First-principles data

## spinel Mg2GeO4
r2SCAN meta-GGA results
r2SCAN-BTE κ_l ∥ a at 300 K: 34.30 W/(m K)
κ_lat,b (300 K, BTE, r2SCAN): 34.30 W/(m K)
lattice thermal conductivity κ_L in the c direction at 300 K from the phonon BTE with the r2SCAN functional: 34.30 W/(m K)
phonon mean-free-path at a normalised accumulated thermal conductivity of 0.5 at 300 K (Peierls–Boltzmann equation, r²SCAN): 116.7 nm
direction-averaged phonon thermal conductivity of the isotopically pure crystal at 300 K from the Boltzmann transport equation with r2SCAN: 35.82 W/(m K)
four-phonon contribution to the total scattering rate of heat-carrying phonons at 300 K (BTE, r2SCAN): 2.4 %

## Ca3TlN in Pm-3m
r2SCAN meta-GGA results
formation enthalpy: -0.77 eV atom⁻¹

## double perovskite Sr2YNbO6
r²SCAN+rVV10 results
average volume per atom: 14.0 Å^3/atom
measured: volume 14.05 Å³/atom (293 K, diffraction)

## Ca4MnTiO8 in P-1, no. 2
r²SCAN+U results
formation enthalpy: -3.09 eV atom⁻¹

## Hf3Mn2Ga6 (011) in Pmmn, no. 59
r2SCAN meta-GGA results
γ_surf: 1.53 J m-2

## TaWO5 in C2/c
r²SCAN+U results
rigidity modulus: 106 GPa
E: 275 GPa

## PdGe2 in Pnnm, no. 58
r²SCAN+rVV10, for the best-conducting or the mean polarisation results
remark: above a zero of ε1 at 1.82 eV that is too damped to count
E_pl of the lowest plasmon mode (best-conducting or average polarization): 16.76 eV

## Mn7PdN2 in P4/mmm, no. 123
r2SCAN meta-GGA results
rigidity modulus: 83 GPa
E: 206 GPa